First-principles data

[vdW-DF] AuBi2Te (R-3m, rhombohedral), neutral Au-on-Bi antisite defect (Au(Bi)), 28-atom cell, from the pure elements (remark: doubtful: it includes the strain energy of another functional's geometry): defect formation energy = -0.33 eV
[DFT-HSE06] zircon ScVO4, (110) face, 4.8 Å film: theoretical band gap = 4.40 eV [experimental value: bulk ScVO4 (I41/amd): optical gap 3.49 eV (77 K, lowest band of the luminescence excitation spectrum)]
[DFT-HSE06] CaZnPH (P63mc), (11-20) surface, 9.9 Å film: theoretical band gap = 1.96 eV
[DFT-HSE06] Hg2Zn3SeS2Te2 (Cm): theoretical band gap = 0.86 eV
[LDA (VWN)] W2Mo (Cmcm, orthorhombic), (001) face, 11.1 Å film (remark: doubtful): density of states within about 0.2 eV of the Fermi level = 0.737 states/eV per atom
[CHGNet 0.3.0 (machine-learned potential)] Gd2S3-type Y2O3, (001) face, 19.2 Å film: surface energy = 1.31 J/m² [experimental value: Y2O3 (cubic, Ia-3): mean surface energy 1.66 J/m² (surface enthalpy)]
[r2SCAN+rVV10] ZrCd (P4/nmm, tetragonal): theoretical band gap = 0.00 eV
[optPBE-vdW] PdAuAl4, thin (101)-oriented layer, about 14 Å thick ({111} on the underlying cubic axes), with In for the outermost Al: density of states within about 0.2 eV of the Fermi level = 0.392 states/eV per atom